First-principles data

At the rMGGAC level, Na2PdC2 (P-3m1) (-3.6% uniaxial strain along [0001], other dimensions held) shows a theoretical smallest direct gap of 0.874 eV. As measured, unstrained Na2PdC2 (P-3m1) has a smallest direct gap of 2.09 eV (powder, diffuse reflectance).
At the DFT-HSE06 level, InAlMo2O8 (P-3m1) (+1% biaxial strain in the (0001) plane, other dimensions held) shows a theoretical smallest direct gap of 4.205 eV.
At the DFT-r2SCAN level, K3AlP2 (Ibam) shows a theoretical smallest direct gap of 1.274 eV.
At the DFT-HSE06 level, Cs3H2F (Immm) (at 1.5 GPa) shows a theoretical smallest direct gap of 3.807 eV.
According to LC-ωPBE+SOC, In7P2As2Sb3 (I-4m2) has a theoretical smallest direct gap of 4.290 eV.
At the GW (G0W0 from r2SCAN) level, Sb4O2S2TeSe (Cm) (-1% uniaxial strain along [010]) shows a theoretical smallest direct gap of 1.222 eV.
At the DD-r2SCANH level, InAl4P3As2 (Imm2) (-3.6% biaxial strain in the (001) plane, other dimensions held) shows a theoretical smallest direct gap of 2.543 eV.
At the r2SCANh level, GaAl3P2As2 (R3m) (on the lattice of GaAl3P2Sb2) shows a theoretical smallest direct gap of 1.754 eV.
At the SG4 level, rock salt lead(II) telluride (Fm-3m) (+3.6% uniaxial strain along [111], other dimensions held) shows a theoretical smallest direct gap of 0.646 eV. Experiment gives unstrained PbTe (rocksalt, Fm-3m) a smallest direct gap of 0.32 eV (300 K).
According to DFT-HSE06, ilmenite-type zinc metagermanate (+3% biaxial strain in the (11-20) plane, other dimensions held) has a theoretical smallest direct gap of 4.027 eV.
At the WC level, CsRbAu2Br2F4 (Cm) (remark: doubtful: it relaxed to a cell whose proportions differ from the given one's by over 8%) shows a theoretical smallest direct gap of 0.459 eV.
According to r2SCAN+D3(BJ), In2Al4P5As (P3m1) has a theoretical smallest direct gap of 2.323 eV.
According to BEEF-vdW, Sn2SSe (I4_1/amd) (on the lattice of Pb2SSe) (remark: doubtful: the gap is so narrow that the bands may be crossed or inverted) has a theoretical smallest direct gap of 0.036 eV.
According to DFT-PBEsol, In2Al3PAs4 (I-4m2) (at 2 GPa) has a theoretical smallest direct gap of 1.041 eV.
According to HSE12s+SOC, BaAs3 (C2/m) (+1.6% biaxial strain in the (001) plane, other dimensions held) (remark: doubtful) has a theoretical smallest direct gap of 0.221 eV.
At the LC-ωPBE level, NaPSe2 (R-3m) shows a theoretical smallest direct gap of 5.608 eV.
At the HSEsol level, CsTaAs2 (I-42d) shows a theoretical smallest direct gap of 0.575 eV.
According to LAK, InAlO3 (R3m) (-2.4% biaxial strain in the (11-20) plane) has a theoretical smallest direct gap of 3.428 eV.
At the DFT-HSE06 level, Pb2SnS2Te (P-3m1) (at 4 GPa) shows a theoretical smallest direct gap of 0.308 eV.
At the DD-r2SCANH level, Li2HfBr6 (P-31m) shows a theoretical smallest direct gap of 5.886 eV.
According to DD-r2SCANH, Li4AuNI2 (Immm) has a theoretical smallest direct gap of 2.717 eV.
According to mBEEF, K2AgCuTe2 (P-6m2) has a theoretical smallest direct gap of 0.695 eV.
According to r2SCAN+D3(BJ), MgAl2Se4 (I-42m) has a theoretical smallest direct gap of 2.855 eV.
At the DFT-r2SCAN level, MgLi2SiTe4 (I-42m) (+2% uniaxial strain along [100]) shows a theoretical smallest direct gap of 1.831 eV.
At the evGW0@PBEsol level, YTeBr (Pmmn) (+2% biaxial strain in the (001) plane, other dimensions held) shows a theoretical smallest direct gap of 2.896 eV.
According to DFT-HSE06, AlB2N3 (I-4m2) (at 3 GPa) has a theoretical smallest direct gap of 5.015 eV.
According to DFT-HSE06, SrPtTe (I4_1md) (on the lattice of BaPtTe) (remark: doubtful: the k-points may have missed a band edge, or a crossing of bands) has a theoretical smallest direct gap of 0.186 eV.
According to RS-DDH, Ca3Ti2O7 (I4/mmm) has a theoretical smallest direct gap of 4.250 eV. Experimentally, Ca3Ti2O7 (Cmc21) has a band gap of 3.94 eV (single crystal, 300 K, optical absorption).
According to DFT-HSE06, LaInS2 (R-3m) has a theoretical smallest direct gap of 2.751 eV and a hole mass (harmonic mean over directions) of 0.348 m_e.
According to r2SCANh, K2HgSnSe4 (I-42m) has a theoretical smallest direct gap of 2.544 eV.
According to DFT-HSE06, Ag6N2O6SeS (R3) has a theoretical smallest direct gap of 2.352 eV.
At the DD-PBE0 level, GeAsSe (Pnna) (+3% biaxial strain in the (001) plane) shows a theoretical smallest direct gap of 1.742 eV.